| formula | space group | case | experiment | functional | remark | calculated min. direct gap [eV] |
|---|---|---|---|---|---|---|
| Cu2In2S3Se | C2 | -0.5% uniaxial strain along [010] | CuInS1.5Se0.5 (alloy, I-42d): band gap = 1.3 eV (film, spray pyrolysis) | DFT-PBE | doubtful: the gap is so narrow that the bands may be crossed or inverted | 0.074 |
| Y3C2Br | P-3m1 | +1.5% biaxial (0001) strain at constant perpendicular cell length | - | DFT-PBEsol | - | 0.219 |
| Al4Se3S | P3m1 | (0001) in-plane biaxial strain of +3% | - | PBE0@PBE | - | 3.012 |
| BaTeSe | Fmmm | (010) in-plane biaxial strain of +0.5% | - | HSE06@PBE | - | 1.812 |
| Ca6PBiCl6 | P4/mmm | - | - | DFT-PBEsol | - | 1.764 |
| CdCl2 | R-3m | - | band gap = 6.4 eV (single crystal, near-normal-incidence reflectance) | DFT-PBE | - | 3.627 |
| MgCd4O5 | Cm | ε = +2% along [010], all other strain components zero | - | HSE03 | - | 1.290 |
| LuNiBi | F-43m | on the lattice of LuNiSb | - | DFT-PBE | doubtful: the gap is so narrow that the bands may be crossed or inverted | 0.469 |
| HfZrO4 | P-4m2 | (001) in-plane biaxial strain of +1.6% | - | HSE06@PBE | - | 6.076 |
| Mg3Se2Te | P3m1 | - | - | hybrid DFT (HSE06) | - | 2.559 |
| SrZnSeTe | R3m | on the lattice of CdZnSeTe | - | DFT-PBEsol | - | 1.390 |
| InS | - | isolated sheet | - | DFT (LDA) | - | 2.061 |